First-principles data

hexagonal lanthana by PET-OMat-S+D3(BJ) (machine-learned potential) (remark: without LO-TO splitting) → highest zone-center phonon 438 cm⁻¹; vs experiment: highest zone-centre phonon = 408 cm⁻¹ (single crystal, Raman spectroscopy)
rhombohedral AsSbSe2Te [R3m, rhombohedral] by MACE-MPA-0+D3(BJ) (machine-learned potential) (remark: without LO-TO splitting) → highest zone-center phonon 217 cm⁻¹
tetragonal TiSnPb2O6 [P4/mmm, tetragonal] by PBE (remark: without LO-TO splitting) → highest zone-center phonon 702 cm⁻¹
w-boron nitride, (10-10) in-plane biaxial strain of +2%, no out-of-plane cell relaxation by PBEsol (remark: without LO-TO splitting) → highest zone-center phonon 1089 cm⁻¹; vs experiment: unstrained BN (hexagonal, AA' stacking, P63/mmc): highest zone-centre phonon = 1366 cm⁻¹ (Raman spectroscopy)
orthorhombic GaTlPAs [Pmm2, orthorhombic] by PBE (remark: without LO-TO splitting) → highest zone-center phonon 291 cm⁻¹
orthorhombic Zn4Ca3Sb4 [Immm, orthorhombic] by PET-OMAD-S (machine-learned potential) (remark: without LO-TO splitting) → highest zone-center phonon 223 cm⁻¹
rhombohedral Pd2Y2SiTe [R3m, rhombohedral] by PET-OMat-S (machine-learned potential) (remark: without LO-TO splitting) → highest zone-center phonon 239 cm⁻¹
hexagonal Nb5P6 [P63/mcm, hexagonal] by PET-OMat-S (machine-learned potential) (remark: without LO-TO splitting) → highest zone-center phonon 396 cm⁻¹
rhombohedral Hf2CSi [R-3m, rhombohedral] by PET-OMat-S (machine-learned potential) (remark: without LO-TO splitting) → highest zone-center phonon 565 cm⁻¹
trigonal TlKBr2 [P-3m1, trigonal] by r2SCAN (remark: without LO-TO splitting) → highest zone-center phonon 129 cm⁻¹
tetragonal Ga2AsBi [P-4m2, tetragonal], (110) in-plane biaxial strain of -1.5% by PBE (remark: without LO-TO splitting) → highest zone-center phonon 211 cm⁻¹
HfGeO4 [I41/a], +2.25% uniaxial strain along [110], other dimensions held by PBE (remark: without LO-TO splitting) → highest zone-center phonon 725 cm⁻¹
orthorhombic SnSi5 [Amm2, orthorhombic] by PET-MAD-S 1.6 (machine-learned potential) (remark: without LO-TO splitting) → highest zone-center phonon 502 cm⁻¹
orthorhombic MoW2O9 [Cmmm, orthorhombic] by PET-MAD-S 1.6 (machine-learned potential) (remark: without LO-TO splitting) → highest zone-center phonon 925 cm⁻¹
CaF2 [Fm-3m] by r2SCAN+rVV10 (remark: without LO-TO splitting) → highest zone-center phonon 337 cm⁻¹; vs experiment: highest zone-centre phonon = 320 cm⁻¹ (fluorite, Raman spectroscopy)
tetragonal Al3Ag [P4/mmm, tetragonal], constrained to the CuAl3 lattice by r2SCAN (remark: without LO-TO splitting) → highest zone-center phonon 376 cm⁻¹
tetragonal lead tetrafluoride [I4/mmm, tetragonal], at p = 2 GPa by PBE+D3(BJ) (remark: without LO-TO splitting) → highest zone-center phonon 585 cm⁻¹
hexagonal TlScS2 [P63/mmc, hexagonal], (10-10) in-plane biaxial strain of +2%, no out-of-plane cell relaxation by r2SCAN (remark: without LO-TO splitting) → highest zone-center phonon 358 cm⁻¹
orthorhombic Al4Cu2CoIr [Cmm2, orthorhombic] by PBE (remark: without LO-TO splitting) → highest zone-center phonon 499 cm⁻¹
monoclinic Ga5InP6 [Cm, monoclinic] by PET-OMat-S+D3(BJ) (machine-learned potential) (remark: without LO-TO splitting) → highest zone-center phonon 383 cm⁻¹
SnTaTe4, two-dimensional (2D) nanosheet by PET-MAD-S 1.6 (machine-learned potential) (remark: without LO-TO splitting) → highest zone-center phonon 187 cm⁻¹
WO3 [Pm-3m], -1.5% uniaxial strain along [110] by PET-OMAD-S (machine-learned potential) (remark: without LO-TO splitting) → highest zone-center phonon 604 cm⁻¹
monoclinic Nb2TaK3O9 [Cm, monoclinic] by MACE-MPA-0 (machine-learned potential) (remark: without LO-TO splitting) → highest zone-center phonon 813 cm⁻¹
hexagonal diamond silicon [P63/mmc, hexagonal], +2.4% [1-100] uniaxial strain, lateral dimensions fixed by PBEsol (remark: without LO-TO splitting) → highest zone-center phonon 494 cm⁻¹; vs experiment: unstrained Si (4-layer polytype, P63/mmc): highest zone-centre phonon = 516 cm⁻¹ (powder, Raman at room temperature)
tetragonal NbCrN2 [P4/mmm, tetragonal] by MACE-MPA-0 (machine-learned potential) (remark: without LO-TO splitting) → highest zone-center phonon 445 cm⁻¹
cubic Mo4NbEr [F-43m, cubic] by PET-OMat-S (machine-learned potential) (remark: without LO-TO splitting) → highest zone-center phonon 321 cm⁻¹
trigonal AlGa2NAs2 [P3m1, trigonal] by PBEsol (remark: without LO-TO splitting) → highest zone-center phonon 549 cm⁻¹
orthorhombic TeMoO6 [Cmmm, orthorhombic] by PET-MAD-S 1.6 (machine-learned potential) (remark: without LO-TO splitting) → highest zone-center phonon 984 cm⁻¹
monoclinic VTaTiSi6 [P2, monoclinic] by MACE-MPA-0 (machine-learned potential) (remark: without LO-TO splitting) → highest zone-center phonon 409 cm⁻¹
Cd2Zn5S6Se [R3m] by SevenNet-l3i5 (machine-learned potential) (remark: without LO-TO splitting) → highest zone-center phonon 316 cm⁻¹
monoclinic ScInN2 [Cm, monoclinic] by PBEsol (remark: without LO-TO splitting) → highest zone-center phonon 601 cm⁻¹
orthorhombic GeSi3 [Pmc21, orthorhombic], +6.75% [001]/[100] shear strain by GFN1-xTB (tight binding) (remark: without LO-TO splitting) → highest zone-center phonon 437 cm⁻¹; vs experiment: Si0.75Ge0.25 (diamond-type random alloy, Fd-3m): highest zone-centre phonon = 502 cm⁻¹ (film, 300 K, Raman scattering)